Crystal & Symmetry & Theory & Result & observed \\
\hline
BeNiF6 & R-3 & r2SCAN, harmonic & lowest optical phonon frequency ω$_{opt}$(Γ) in r2SCAN (< 0 if imaginary) 169 cm-1; highest Γ-point phonon frequency without LO-TO splitting (r2SCAN) 643 cm-1; DFT (r2SCAN) frequency of the lowest-lying period-doubling lattice mode (imaginary taken as negative) 125 cm-1; frequency of the leading phonon instability in r²SCAN (negative, 0 if no mode is unstable) 0 cm-1; highest phonon frequency calculated with r2SCAN 711 cm-1; first moment of the normalized r2SCAN phonon density of states 360 cm-1 & - \\
CaSeO4 & I41/a & r2SCAN+rVV10 & volumetric mass density 4.15 g/cm3; E$_{hull}$ (compound itself excluded from the hull) -124 meV atom⁻¹; atomization energy per atom 4.60 eV per atom & density 3.93 g/cm³ (tetragonal) \\
K3(CO3)F & R3m & r2SCAN meta-GGA & net magnetization 0.00 μB/atom & - \\
Th$_2$SnPo & No. 160 & linear response in PBEsol & λ 0.16 & - \\
SrMgCd3 & I-4m2 & r2SCAN meta-GGA & width of the photon-energy interval showing hyperbolic behaviour 0.00 eV; chroma 8; color coordinate L* 82; CIE a* 6; color coordinate b* 6; plasma energy (minimum over polarisation directions) 5.94 eV & - \\
Na$_4$CaP$_2$ & No. 166 & r2SCAN+rVV10 & volume 22.2 Å^3/atom & - \\
CaGeO$_3$ wollastonite & - & r2SCAN meta-GGA & m$_e$* 0.47 m₀ & - \\
RbYO$_2$ & No. 166 & the Bethe-Salpeter equation (on r2SCAN's bands) & total oscillator strength density of the lowest-lying bright exciton 1.09 per nm³; singlet–triplet energy gap ΔE$_{ST}$ 93.0 meV; oscillator strength of the first bright exciton along its strongest polarization direction 1.6 per nm³; Bethe-Salpeter binding energy E$_b$ of the first singlet exciton 0.614 eV; E(first bright exciton) − E(S$_1$) 0.000 meV & - \\
Sc2SbO2 & I4/mmm & r2SCAN+rVV10 & second-highest principal plasma energy divided by the highest 1 & - \\
Rb$_2$Se$_3$ & No. 36 & HSE06 hybrid DFT & computed band gap 1.57 eV & - \\
AcZrO2N & Pnma & r2SCAN+rVV10 & net magnetization 0.00 μB/atom & - \\
LiAgZnS$_2$ & No. 156 & r2SCAN meta-GGA & net magnetization 0.00 μB/atom & - \\
Rb$_2$SnO$_3$ & No. 63 & r2SCAN meta-GGA & net magnetization 0.00 μB/atom & - \\
PbBrCl$_3$ & No. 14 & r2SCAN+rVV10 & min. optical phonon freq. (Γ point) 16 cm-1; wavenumber of the highest vibrational mode at the Brillouin zone center with TO–LO splitting 314 cm-1 & - \\
chalcopyrite AgInTe$_2$ & - & r2SCAN+rVV10 & volume 33.5 Å^3/atom & volume 33.02 Å³/atom (diffraction) \\
fergusonite LaNbO4 & C2/c & r2SCAN meta-GGA & volumetric mass density 5.85 g/cm3; E$_{hull}$ (compound itself excluded from the hull) -84 meV atom⁻¹; atomization energy per atom 7.05 eV per atom & density 5.906 g/cm³ (monoclinic, powder, X-ray density, XRD unit cell) \\